Simulation summary

Calculations on RbPb2Cl5 [P21/c] with revPBE+D3 yield a calculated E<sub>g</sub> of 3.72 eV. Experiment gives it a band gap of 4.83 eV (monoclinic).

Calculations on bismuthinite (Bi2S3) [Pnma] with r²SCAN+rVV10 yield a K<sub>0</sub> of 36 GPa. In the lab, Bi2S3 (Pnma) shows a bulk modulus of 36.6 GPa (pressure-volume equation of state).

With r²SCAN with independent particles and HSE06's gap, where absorption reaches 1 per μm, we obtain for AgAsSe<sub>2</sub> [R-3m] (geometry optimized with r2SCAN) (remark: by direct transitions alone, 0.85 eV above the indirect gap) a calculated optical band gap of 1.23 eV. In experiments on AgAsSe2 (rocksalt (B1), Fm-3m), the band gap is 0.9 eV.

With r²SCAN-L, we obtain for TlTaS3 [Pnma] a calculated E<sub>g</sub> of 0.71 eV. Measurements on it find an optical gap of 0.78 eV (at an unstated temperature).

Calculations on beta-Cs<sub>2</sub>SO<sub>4</sub> with MS2 yield an average volume per atom of 20.4 Å³/atom. When it is measured, the volume is 20.00 Å³/atom (diffraction).

With DFT-PBEsol, we obtain for scheelite-type BaWO4 [I41/a] a K<sub>0</sub> of 63 GPa. Experimentally, BaWO4 (I41/a) has a bulk modulus of 57 GPa.

Calculations on CdI2-type MgI<sub>2</sub> [P-3m1] with r²SCAN+rVV10 yield a calculated smallest direct band-gap energy E<sub>g</sub>,dir of 4.46 eV.

Calculations on BaGa<sub>2</sub>Si<sub>2</sub>O<sub>8</sub> [C2/c] with HSEsol yield a calculated E<sub>g</sub> of 6.00 eV.

Calculations on Mn<sub>3</sub>B<sub>4</sub> [Immm] with HSE06+D3 yield a cell parameter a of 2.923 angstrom, a length of lattice vector b of 3.022 angstrom and a cell parameter along the c axis of 12.865 angstrom. Measurements on it find a = 2.96, b = 3.032, c = 12.86 Å (diffraction, on the paper's own axes).

With DFT-HSE06, we obtain for matlockite-type BaClF [P4/nmm] an isotropic shear modulus of 19.4 GPa, an E<sub>iso</sub> of 50.6 GPa, a ν<sub>iso</sub> of 0.305, an elastic constant C<sub>11</sub> of 72.3 GPa, an elastic constant C<sub>12</sub> of 23.4 GPa and an elastic constant C<sub>13</sub> of 34.3 GPa. Experiment gives it a C11 of 71.9 GPa (sound velocities), a C12 of 28.2 GPa (sound velocities) and a C13 of 31.9 GPa (sound velocities).

Calculations on YAB (YAl<sub>3</sub>(BO<sub>3</sub>)<sub>4</sub>) [R32] with PBE0 yield a calculated E<sub>g</sub> of 8.18 eV. Experiment gives YAl3(BO3)4 (R32) an optical gap of 7.5 eV (ultraviolet transmission cutoff).

With vdW-DF-cx, we obtain for EuGa2Se4 [Fddd] a ΔE<sub>f</sub> of -1.02 eV/atom.

Calculations on monoclinic HfO<sub>2</sub> [P2<sub>1</sub>/c] with B3LYP yield a ΔE<sub>f</sub> of -3.81 eV/atom. As measured, it has a formation enthalpy of -1144.7 kJ/mol (monoclinic, 298 K).

Calculations on LiAlSi<sub>2</sub>O<sub>6</sub> [C2/c] with AM05 yield an isotropic shear modulus of 77.6 GPa, an E<sub>iso</sub> of 195 GPa, a ν<sub>iso</sub> of 0.257, an elastic constant C<sub>11</sub> of 207 GPa, an elastic constant C<sub>12</sub> of 89.1 GPa and an elastic constant C<sub>13</sub> of 98.1 GPa. When it is measured, the shear modulus is 72 GPa (spodumene, single crystal, 298 K, isotropic aggregate value) and the Poisson's ratio is 0.26 (spodumene, isotropic Voigt-Reuss-Hill average from single-crystal elastic constants). When LiAlSi2O6 (keatite type, P41212) is measured, the Young's modulus is 118 GPa (ceramic).

With rev-vdW-DF2, we obtain for α-Cr<sub>2</sub>O<sub>3</sub> a spin moment per Cr atom of 2.19 Bohr magnetons. When it is measured, the ordered moment is 2.76 μB (for Cr, extrapolated to 0 K).

Calculations on CeOs<sub>4</sub>P<sub>12</sub> [Im-3] with r²SCAN, at 300 K with vibrations yield an average volume per atom of 15.7 Å³/atom.

With PBEsol+U, we obtain for perovskite KCoF<sub>3</sub> [Pm-3m] (geometry optimized with r2SCAN) (remark: on the structure from r²SCAN, of the electrons alone, at long wavelengths) a n of 1.60 and a Δn of 0.000. Experimentally, KCoF3 (Pm-3m) has a refractive index of 1.468 (powder, at 589 nm, grain immersion).

With HSE06+D3, we obtain for perovskite SmScO<sub>3</sub> an isotropic shear modulus of 95.2 GPa, an E<sub>iso</sub> of 244 GPa, a ν<sub>iso</sub> of 0.283, an elastic constant C<sub>11</sub> of 331 GPa, an elastic constant C<sub>12</sub> of 127 GPa and an elastic constant C<sub>13</sub> of 141 GPa.

Calculations on fluorite-type SrCl2 [Fm-3m] (on the r2SCAN+rVV10 structure) with RPA yield a K<sub>0</sub> of 40 GPa. Experimentally, it has a bulk modulus of 32.83 GPa (fluorite, 300 K, isothermal, from single-crystal constants, pulse ultrasonic elastic constants).

With r²SCAN0, we obtain for orthorhombic PdS<sub>2</sub> a ΔE<sub>f</sub> of -0.45 eV/atom. Experimentally, it has a formation enthalpy of -81.2 kJ/mol (298 K).

Calculations on CuV<sub>2</sub>S<sub>4</sub> [Fd-3m] with DFT-r2SCAN yield an average volume per atom of 17.1 Å³/atom.

Calculations on tetragonal scheelite BiVO<sub>4</sub> with PBE+D3 yield a high-frequency dielectric constant ε<sub>∞</sub> of 7.03.

Calculations on Y-124 (Ba<sub>2</sub>YCu<sub>4</sub>O<sub>8</sub>) with DFT-PBEsol yield a cell parameter a of 3.836 angstrom, a length of lattice vector b of 26.833 angstrom and a cell parameter along the c axis of 3.832 angstrom. Measurements on Ba2YCu4O8 (Cmmm) find a = 3.871, b = 27.231, c = 3.84 Å (295 K, diffraction, on the paper's own axes).

Calculations on tetragonal NaBH<sub>4</sub> [P4<sub>2</sub>/nmc] with vdW-DF2 (remark: in the model cell's axes, which needn't be the real crystal's) yield an elastic constant C<sub>11</sub> of 38.6 GPa, an elastic constant C<sub>12</sub> of 8.6 GPa, an elastic constant C<sub>13</sub> of 13.2 GPa, an elastic constant C<sub>33</sub> of 44.6 GPa, an elastic constant C<sub>44</sub> of 8.8 GPa and an elastic constant C<sub>66</sub> of 6.6 GPa.

With PET-MAD (a learned potential that was trained on r²SCAN), at its own relaxed structure and not DFT's, we obtain for hexagonal WC [P-6m2] an average volume per atom of 10.5 Å³/atom. In experiments on WC (P-6m2), the volume is 10.38 Å³/atom (300 K, diffraction).

With vdW-DF3-opt2, we obtain for calcite-type ZnCO<sub>3</sub> a ΔE<sub>f</sub> of -1.56 eV/atom. Measurements on it find a formation enthalpy of -812.78 kJ/mol (smithsonite, 298 K).

With revPBE+D3, we obtain for P<sub>2</sub>Se<sub>5</sub> [P2<sub>1</sub>/c] a cell parameter a of 6.790 angstrom, a length of lattice vector b of 19.378 angstrom, a cell parameter along the c axis of 5.409 angstrom and a β angle of 113.16 deg.

Calculations on Fe2As [P4/nmm] with optB88-vdW yield a spin moment per Fe atom of 2.20 Bohr magnetons. Measurements on Fe2As (P4/nmm) find an ordered moment of 1.28 μB (Cu2Sb type, for Fe, site M(I)).

Calculations on Li3Al2 [R-3m] with PET-MAD (a learned potential that was trained on r²SCAN), at its own relaxed structure and not DFT's yield a ΔE<sub>f</sub> of -0.20 eV/atom.

With DFT-PBE, we obtain for K<sub>3</sub>Cr<sub>2</sub>P<sub>3</sub>S<sub>12</sub> [P2<sub>1</sub>/c] (remark: it relaxed far from the starting structure; in its own antiferromagnetic order) a magnetization M of 0.00 μ_B/atom.

Calculations on rock-salt MnO [Fm-3m] with B3LYP yield a cell parameter a of 4.467 angstrom. Experimentally, MnO (Fm-3m) has a = 4.445 Å (rocksalt, 300 K, diffraction).

With DD-r²SCANH with spin-orbit coupling, we obtain for rock-salt RbCl [Fm-3m] (at the r2SCAN+rVV10 geometry) a calculated E<sub>g</sub> of 8.67 eV. Experimentally, it has a band gap of 8.5 eV (rock salt, mostly low-temperature values).